{"formula": "TaIr3Al2(001) surface", "sg": "P4/mmm, tetragonal", "xc": "RPBE", "remark": "on the second side of (001), O next to Al, H to Ir", "E_ads(dissociated H2O, adjacent fragments, RPBE) [eV]": -1.83}
{"formula": "SrRhSb", "sg": "P21/c, monoclinic", "xc": "r²SCAN+rVV10", "crystal elongation from the Wulff construction": 1.03, "flatness of the minimum-surface-energy crystal shape": 1.41, "area fraction of the dominant facet family in the Wulff shape [%]": 28, "weighted surface energy of the Wulff shape [J/m²]": 0.954, "energy of formation for a particle 5 nanometres in size [eV per atom]": -0.660, "particle sphericity from the Wulff construction": 0.92}
{"formula": "In2BiP(001) surface", "sg": "I-42d, tetragonal", "xc": "DFT (r2SCAN)", "surface formation energy [J/m²]": 0.58}
{"formula": "PdCu6", "sg": "R-3m", "xc": "DFT (r2SCAN)", "density [g/cm³]": 9.61, "signed distance to the hull of all other phases (positive above) [meV per atom]": 44, "cohesive energy (E_coh) [eV per atom]": 3.94, "D(EF) [per eV per atom]": 0.29}
{"formula": "Cu2BeGeS4", "sg": "I-4, tetragonal", "xc": "DD-r²SCANH with spin-orbit coupling", "calculated band-gap energy [eV]": 2.17}
{"formula": "Fe7Co4Ga", "sg": "P4/mmm, tetragonal", "xc": "DFT (r2SCAN)", "atomic volume [Å^3/atom]": 11.5}
{"formula": "hexagonal YGaO3", "sg": "P63cm", "xc": "G0W0 from r²SCAN", "offset of the lowest direct bandgap above the fundamental bandgap in one-shot GW before excitonic corrections [eV]": 0.00}
{"formula": "Ti2SiC", "sg": "P63/mmc", "xc": "r²SCAN+rVV10", "atomic volume [Å^3/atom]": 12.8}
{"formula": "Cu2MgSiTe4", "sg": "I-42m, tetragonal", "xc": "a fit to the RPA's screening (on r²SCAN's bands)", "range-separation parameter μ [Å⁻¹]": 1.17}
{"formula": "LaScPt2Ge2", "sg": "P-3m1", "case": "(10-12) surface", "xc": "DFT (r2SCAN)", "work function [eV]": 3.94}
{"formula": "Ge2As2Te5", "sg": "P-3m1, trigonal", "case": "start: HSE06", "xc": "GW (G0W0 from HSE06)", "calculated band-gap energy [eV]": 0.52}
{"formula": "Ga7Te10", "sg": "R32, rhombohedral", "xc": "DFT (r2SCAN)", "E_f [eV per atom]": -0.41, "measured": "formation enthalpy = -958 kJ/mol (relying on a tabulated enthalpy of Ga₂Te₃, at 298 K, by the electromotive force method)"}
{"formula": "Mo2ReS6", "sg": "Cm, monoclinic", "case": "NM calculation", "xc": "optB86b-vdW", "density [g/cm³]": 5.99, "D(EF) [per eV per atom]": 0.539}
{"formula": "bcc strontium", "xc": "r²SCAN+rVV10", "B0 [GPa]": 12, "measured": "Sr (fcc, Fm-3m): bulk modulus = 12 GPa"}
{"formula": "L21 ThAu2In", "xc": "DFT (PBEsol)", "B0 [GPa]": 118}
{"formula": "10H-silicon carbide", "sg": "P3m1, trigonal", "case": "Be_i", "xc": "r²SCAN, against HSE06's band edges", "donor energy level below the bottom of the conduction band [eV]": 0.11, "depth of the deepest CTL from the closest band edge [eV]": 0.41}
{"formula": "tristrontium aluminate", "sg": "R32, rhombohedral", "xc": "r²SCAN0", "calculated direct gap Eg^dir [eV]": 6.57, "density [g/cm³]": 4.09, "signed distance to the hull of all other phases (positive above) [meV per atom]": 25, "measured": "Sr3Al2O6 (Pa-3): band gap = 6.3 eV"}
{"formula": "PrPt2Zn4(110) surface", "sg": "P42/mnm, tetragonal", "xc": "DFT (r2SCAN)", "surface formation energy [J/m²]": 1.19}
{"formula": "Tl24MgHg7Br40", "sg": "I-4m2", "case": "(101) surface", "xc": "DFT (r2SCAN)", "remark": "perhaps lowered by a distortion", "surface formation energy [J/m²]": 0.17}
{"formula": "silica(110) surface", "sg": "Ibam, orthorhombic", "xc": "DFT (r2SCAN)", "surface formation energy [J/m²]": 1.61, "measured": "SiO2 (phase not stated): mean surface energy = 0.287 J/m²"}
{"formula": "Rb2PbO3", "sg": "Cmc21", "case": "(100) surface", "xc": "r²SCAN+rVV10", "surface formation energy [J/m²]": 0.49}
{"formula": "Sr24Hf5SbO36(01-11) surface", "sg": "P-3, trigonal", "xc": "DFT (r2SCAN)", "surface formation energy [J/m²]": 0.89}
{"formula": "La3InC", "sg": "Pm-3m, cubic", "xc": "r²SCAN+rVV10", "rigidity modulus [GPa]": 39, "Young's modulus [GPa]": 97}
{"formula": "Ba3Ru2O8", "sg": "C2/m", "xc": "DFT (r2SCAN)", "remark": "the magnetic order is undecided", "total magnetic moment per atom [Bohr magnetons per atom]": 0.00}